When orthorhombic PbSrZr$_2$O$_6$ (Amm2) is calculated with mBJ, the effective mass of electrons is 0.82 m_0.

When CuAu-ordered InGaP2 (P-4m2) (+3% biaxial strain in the (001) plane, other dimensions held) is calculated with DFT-PBE, the theoretical band gap E$_g$ is 0.43 eV. In the lab, unstrained InGaP2 (phase not stated) shows a band gap of 1.8 eV.

We ran HSE06@PBE on triclinic Na$_6$AsPS$_4$Se$_4$ (P1) (+1% biaxial strain parallel to (001), zero out-of-plane strain) and found that its theoretical E$_g$ (direct) is 2.010 eV.

We ran DFT-PBE on TaWCSi (R3m) (+1% biaxial strain in the (0001) plane) and found that its strain perpendicular to the (0001) plane is -1.161 %.

When monoclinic LaYTa$_2$O$_8$ (C2) is calculated with PBE0+D3(BJ), the theoretical E$_g$ (direct) is 6.535 eV.

We ran DFT-PBE on cubic ordered Al$_{0.75}$In$_{0.25}$P (P$\bar{4}$3m) (constrained to the Al$_3$InAs$_4$ lattice) and found that its theoretical E$_g$ (direct) is 1.459 eV.

When cubic ordered Cd$_{0.75}$Zn$_{0.25}$S (P$\bar{4}$3m) is calculated with DFT-PBEsol, the theoretical density is 4.731 g/cm3, the average nearest-neighbour interatomic distance is 2.408 Å, the cell parameter a is 5.712 Å and the average of the 4 shortest interatomic distances from the S site is 2.476 Å.

When CsBiF6 (R-3) is calculated with DFT-PBE, the average volume per atom is 20.8 Å³/atom. Experiment gives CsBiF6 (R-3) a volume of 18.78 Å³/atom (diffraction).

We ran DFT-PBEsol on a sheet of BiSbSTe2 (+4.5% biaxial strain in its plane) (remark: doubtful) and found that its ionization potential (IP) is 5.45 eV.

When h-boron nitride (uniaxially strained by +2% along [11$\bar{2}$0]) is calculated with rev-vdW-DF2, the frequency of the lowest Γ-point optical mode (negative values denote imaginary frequencies) is 35.36 cm⁻¹.

When hexagonal TaWN$_2$ (P$\bar{6}$m2) (-2.25% biaxial strain parallel to (10$\bar{1}$0), zero out-of-plane strain) is calculated with PET-MAD-S 1.6 (machine-learned potential), the strain energy is 24.99 meV per atom and the average of the two in-plane principal stresses (tension taken as positive) is -18.05 GPa.

When trigonal NbWS$_3$Se (P3m1) (biaxially strained by +1.2% in the (0001) plane) is calculated with PBE+D3(BJ), the average volume per atom is 18.9 Å³/atom.

We ran DFT-PBEsol on tetragonal PbSc$_2$ZrO$_6$ (I$\bar{4}$2m) (constrained to the PbAl$_2$ZrO$_6$ lattice) and found that its average nearest-neighbour interatomic distance is 1.997 Å and its average of the 6 shortest interatomic distances from the Sc site is 1.943 Å.

We ran rSCAN on trigonal ordered GaTe$_{0.5}$Se$_{0.25}$S$_{0.25}$ (P3m1) (ordered P3m1 structure with 12% unlike-atom pairs) (remark: doubtful: it includes the strain energy of another functional's geometry) and found that its ΔE relative to the P3m1 ordered structure (25% unlike pairs) is 1.181 meV per atom.

We ran DFT-PBE on Ga3AlN4 (P-43m) (+1% uniaxial strain along [111], other dimensions held) and found that its average nearest-neighbour interatomic distance is 1.936 Å, its min. N–1NN distance is 1.912 Å and its d$_{max}$ from N to its first coordination shell is 1.982 Å.

We ran PBE+SOC on alpha-caesium lead bromide (+2.25% [001]/[110] shear strain) and found that its hole effective mass (harmonic mean over directions) is 0.118 m_0, its strain energy is 0.281 meV per atom and its shear stress τ is 0.092 GPa. Measurements on unstrained CsPbBr3 (Pnma) find a hole mass of 0.26 m_e (angle-resolved photoelectron spectroscopy).

We ran DFT-PBE on monoclinic Al$_2$B$_2$N$_3$P (Cm) and found that its enthalpy of formation is -0.76 eV per atom.

We ran CHGNet 0.3.0 (machine-learned potential) on magnetite (Fe3O4) (Fd-3m) (+1.2% uniaxial strain along [111]) (remark: not the ground state) and found that its average volume per atom is 11.2 Å³/atom. In the lab, unstrained Fe3O4 (Fd-3m) shows a volume of 10.50 Å³/atom (diffraction).

When BiRuAl2O6 (R3) is calculated with DFT-PBEsol, the average DOS within approximately ±0.2 eV of the Fermi level is 0.431 states/eV per atom, the spin polarization around the Fermi energy is -92.63 % and the maximum atom-resolved spin moment is 0.746 Bohr magnetons.

We ran PBE+D3(BJ) on ZnGeN2 (P-6m2) (at 3 GPa) and found that its relative change in volume ΔV/V$_0$ is -3.800 %.

When rhombohedral ordered Ge$_{0.5}$Sn$_{0.5}$S$_{0.5}$Se$_{0.5}$ (R3m) (at 8 GPa) is calculated with DFT-PBEsol, the cell parameter a is 3.846 Å, the unit-cell parameter c is 19.05 Å, the theoretical density is 6.173 g/cm3, the average nearest-neighbour interatomic distance is 2.674 Å, the min. Sn–1NN distance is 2.739 Å and the d$_{max}$ from Sn to its first coordination shell is 2.872 Å.

When CuAlSSe (R3m) (-1.5% biaxial strain in the (11-20) plane) is calculated with PBEsol+D3(BJ) (remark: doubtful: the gap is so narrow that the bands may be crossed or inverted), the theoretical E$_g$ (direct) is 0.492 eV.

We ran SevenNet-l3i5 (machine-learned potential) on monoclinic Ca$_2$In$_2$O$_5$ (C2/c) and found that its elastic-constant Debye temperature T$_D$ is 406.3 K.

We ran DFT (LDA) on CdHgTe2 (P3m1) (+0.5% biaxial strain in the (0001) plane) and found that its strain energy is 0.420 meV per atom and its average of the two in-plane principal stresses (tension taken as positive) is 0.397 GPa.